Simulation summary

* alpha-Na₂O₅Si₂: HSE06 calculated band gap 6.32 eV
* BaTe₂Tl₂ in R3̄m: HSE06 calculated band gap 1.78 eV
* AgGa₂Se₄ in P4̄2m: r²SCAN+rVV10 calculated band gap 0.00 eV
* BaGa4AmO8 in Imm2: HSE06 calculated band gap 0.41 eV
* SrBi2Nb2O9 in Cmc21: HSE06 calculated band gap 3.64 eV [observed: band gap 3.43 eV (powder, UV-visible absorption edge)]
* InRhYb in Pnma: r2SCAN calculated band gap 0.00 eV
* CaO₆Ta₂ in Fm3̄m: HSE06 calculated band gap 3.60 eV [observed: CaO6Ta2 (phase not stated): band gap 4.0 eV]
* Rb4Ce3PuS8 in R-3m: HSE06 calculated band gap 2.57 eV
* anti-Ruddlesden-Popper Ba4Sb2O in I4/mmm: r²SCAN+rVV10 calculated band gap 0.91 eV
* Sr2Pd12Cu5 in R-3m: r2SCAN calculated band gap 0.00 eV
* Mn₅O₁₆Ti₃ in Cm: HSE06 calculated band gap 3.28 eV
* Br₁₀CoPr₆ in P1̄: HSE06 (remark: 4f levels left out) calculated band gap 0.79 eV
* CaN₂Rh₂Sr in P4̄m2: HSE06 calculated band gap 0.00 eV
* H₂Na₂Se in C2/c: r2SCAN calculated band gap 3.83 eV
* Ba₂Eu₂O₈PtZn in Pnma: HSE06 calculated band gap 2.78 eV
* CaF₆Ge₂ in C2/c: HSE06 calculated band gap 5.42 eV
* CoCrO₄ in Cmcm: GW (G0W0 from r²SCAN) calculated band gap 1.86 eV
* Na2CaHfO4 in P2/m: r2SCAN calculated band gap 4.27 eV
* F₈Na₆Pd in Fm3̄m: HSE06 calculated band gap 4.01 eV
* CuLiO₉P₃ in P1̄: HSE06 calculated band gap 4.53 eV
* C₁₂H₁₆Cl₄N₂Pd in C2/m: r²SCAN+rVV10 calculated band gap 2.13 eV
* TlSbP2Se6 in P21: HSE06 calculated band gap 2.07 eV [observed: band gap 1.68 eV (powder, diffuse reflectance)]
* CaAg3Cl6 in P-1: HSE06 calculated band gap 0.71 eV
* Y2OS in P4/nmm: HSE06 calculated band gap 0.00 eV